Simulation summary

[LDA] aluminum vanadate in I-4m2, #119: theoretical maximum gap around the Fermi energy = 0.460 eV, theoretical ε(lowest unoccupied) − ε(highest occupied) = 0.460 eV
[r²SCAN+rVV10] rokühnite (H4FeO2Cl2): theoretical maximum gap around the Fermi energy = 1.633 eV, theoretical ε(lowest unoccupied) − ε(highest occupied) = 0.000 eV
[HSE06@PBE] ordered GaSe0.75S0.25 in P3m1, #156, neutral Se vacancy (site 1 of 3), 32 atoms per supercell: theoretical maximum gap around the Fermi energy = 0.809 eV, theoretical ε(lowest unoccupied) − ε(highest occupied) = 0.809 eV
[PBEsol] zinc chromite in I4_1/amd, #141, N replacing O, 1 out of 16: theoretical maximum gap around the Fermi energy = 0.885 eV, theoretical ε(lowest unoccupied) − ε(highest occupied) = 0.105 eV
[PBE] M'-yttrium tantalate, La replacing Y, 1 out of 4: theoretical maximum gap around the Fermi energy = 3.943 eV, theoretical ε(lowest unoccupied) − ε(highest occupied) = 3.943 eV [observed: YTaO4 (P2/c): optical gap = 5.1 eV (at an unstated temperature, from absorption and luminescence, on a powder)]
[PBE] ZrHfO4 in P-4m2, In substituting for Hf, 1 in 4: theoretical maximum gap around the Fermi energy = 3.983 eV, theoretical ε(lowest unoccupied) − ε(highest occupied) = 0.000 eV
[PBE] Pb2HfTiO6 in Pmm2, F substituting for O (next to 1 Hf), 16.7% F: theoretical maximum gap around the Fermi energy = 2.417 eV, theoretical ε(lowest unoccupied) − ε(highest occupied) = 0.000 eV
[HSE06@PBE] BiSbSe2Te, S replacing Se (next to 1 Bi and 2 Sb) in a sheet, 1 out of 8: theoretical maximum gap around the Fermi energy = 1.390 eV, theoretical ε(lowest unoccupied) − ε(highest occupied) = 1.390 eV
[r²SCAN] antiperovskite Na3OCl, neutral Na vacancy, 35 atoms per supercell: theoretical maximum gap around the Fermi energy = 2.883 eV, theoretical ε(lowest unoccupied) − ε(highest occupied) = 0.049 eV
[r²SCAN] ordered In0.5Ga0.5N in P-4m2, #115, neutral In vacancy, 32 atoms per supercell: theoretical maximum gap around the Fermi energy = 0.211 eV, theoretical ε(lowest unoccupied) − ε(highest occupied) = 0.211 eV [observed: In0.5Ga0.5N (alloy, wurtzite, P63mc): band gap = 1.75 eV (film, 295 K, optical absorption)]
[vdW-DF-cx] InGa2Al3As6 in Pm, Zn substituting for Ga (site 1 of 2), 1 in 4: theoretical maximum gap around the Fermi energy = 0.912 eV, theoretical ε(lowest unoccupied) − ε(highest occupied) = 0.000 eV
[r²SCAN] ordered Hf0.5Ti0.5CoSb in R3m, #160, neutral Hf on the Sb site (4-fold site), 24 atoms per supercell: theoretical maximum gap around the Fermi energy = 0.534 eV, theoretical ε(lowest unoccupied) − ε(highest occupied) = 0.000 eV
[r²SCAN] ordered Sn0.5Ge0.5S0.5Se0.5 in R3m, #160: theoretical maximum gap around the Fermi energy = 0.427 eV, theoretical ε(lowest unoccupied) − ε(highest occupied) = 0.427 eV
[LDA] Ge4Si in C2/m, As substituting for Ge (site 4 of 4), 1 in 24: theoretical maximum gap around the Fermi energy = 0.208 eV, theoretical ε(lowest unoccupied) − ε(highest occupied) = 0.000 eV [observed: undoped Ge0.8Si0.2 (alloy, Fd-3m): band gap = 0.86 eV (single crystal)]
[revPBE] GeSiO4 in Cmmm: theoretical maximum gap around the Fermi energy = 2.580 eV, theoretical ε(lowest unoccupied) − ε(highest occupied) = 2.580 eV
[PBE+D4] cesium dichloroiodide in R-3m, #166, neutral native Cl interstitial, 32 atoms per supercell: theoretical maximum gap around the Fermi energy = 0.704 eV, theoretical ε(lowest unoccupied) − ε(highest occupied) = 0.462 eV
[r²SCAN] Na2Be2O3 in P2_1/c, #14: theoretical maximum gap around the Fermi energy = 5.170 eV, theoretical ε(lowest unoccupied) − ε(highest occupied) = 5.170 eV
[HSE06] tungsten disulfide, two-dimensional structure: theoretical maximum gap around the Fermi energy = 2.299 eV, theoretical ε(lowest unoccupied) − ε(highest occupied) = 2.299 eV
[r²SCAN] Mg2AsI in P3m1, #156, Au replacing Mg (3-fold site), biaxially strained by -0.75% in the ordered crystal's own (0001) plane, 1 out of 18: theoretical maximum gap around the Fermi energy = 0.896 eV, theoretical ε(lowest unoccupied) − ε(highest occupied) = 0.000 eV
[HSE06@PBE] Hf2ZrS4Se2 in C2/m, #12: theoretical maximum gap around the Fermi energy = 1.623 eV, theoretical ε(lowest unoccupied) − ε(highest occupied) = 1.623 eV
[HSE06] Ta2Se5 in Pbam: theoretical maximum gap around the Fermi energy = 0.564 eV, theoretical ε(lowest unoccupied) − ε(highest occupied) = 0.564 eV
[PBE] cadmium metastannate in R32, #155, Al replacing Sn, 1 out of 6: theoretical maximum gap around the Fermi energy = 0.585 eV, theoretical ε(lowest unoccupied) − ε(highest occupied) = 0.000 eV [observed: undoped CdSnO3 (Pnma): band gap = 3.0 eV (powder)]
[MS2] wurtzite aluminum arsenide, neutral H in an interstitial position, 36 atoms per supercell: theoretical maximum gap around the Fermi energy = 2.056 eV, theoretical ε(lowest unoccupied) − ε(highest occupied) = 0.000 eV [observed: undoped AlAs (phase not stated): band gap = 2.23 eV (4 K, indirect)]
[LDA] ordered In0.25Ga0.75Se0.75S0.25 in P3m1, #156: theoretical maximum gap around the Fermi energy = 0.529 eV, theoretical ε(lowest unoccupied) − ε(highest occupied) = 0.529 eV
[LDA] ordered Mg0.5Cd0.25Zn0.25S in I-42m, #121, Cu replacing Zn, biaxial ε_∥ = +1.2% on (001), doping level 1/4: theoretical maximum gap around the Fermi energy = 1.767 eV, theoretical ε(lowest unoccupied) − ε(highest occupied) = 0.000 eV
[optB88-vdW] cubic barium zirconate, In replacing Zr, 1 out of 8 (remark: doubtful): theoretical maximum gap around the Fermi energy = 3.343 eV [observed: undoped BaZrO3 (cubic perovskite, Pm-3m): band gap = 5.3 eV]
[PBE0@PBE] K2PtCl4 in P4/mmm, Pd substituting for Pt, 1 in 4: theoretical maximum gap around the Fermi energy = 3.656 eV, theoretical ε(lowest unoccupied) − ε(highest occupied) = 3.656 eV
[PBEsol0] LaGaTe3 in P3m1, neutral Te interstitial, 35-atom cell: theoretical maximum gap around the Fermi energy = 1.513 eV, theoretical ε(lowest unoccupied) − ε(highest occupied) = 1.513 eV
[PBE+D3(BJ)] monoclinic cesium hydrogen sulfate: theoretical maximum gap around the Fermi energy = 5.689 eV, theoretical ε(lowest unoccupied) − ε(highest occupied) = 5.689 eV
[HSE06] GaTe, neutral Ga-on-Te antisite in a sheet, 36-atom cell: theoretical maximum gap around the Fermi energy = 0.963 eV, theoretical ε(lowest unoccupied) − ε(highest occupied) = 0.161 eV, largest local magnetic moment (spin contribution) = 0.157 μ_B
[BLYP] ordered Ge0.2Si0.8 in R-3m, #166: theoretical maximum gap around the Fermi energy = 0.735 eV, theoretical ε(lowest unoccupied) − ε(highest occupied) = 0.735 eV [observed: Ge0.2Si0.8 (alloy, amorphous): optical gap = 1.62 eV (film, hydrogenated (a-Si1-xGex:H), glow discharge)]
[PBE0] MgAg6Cl8 in Fm-3m: theoretical maximum gap around the Fermi energy = 3.392 eV, theoretical ε(lowest unoccupied) − ε(highest occupied) = 3.392 eV